Simulation summary

compound, symmetry, system, functional, volume [Å³/atom], experiment
mawbyite (H2PbFe2As2O10), -, -1% (100) biaxial strain, PET-OMat-S (machine-learned potential), 11.9, unstrained H2PbFe2As2O10 (C2/m): volume = 11.50 Å³/atom (diffraction)
Ca2MgF6, Immm, -, PBE+D3(BJ), 12.6, -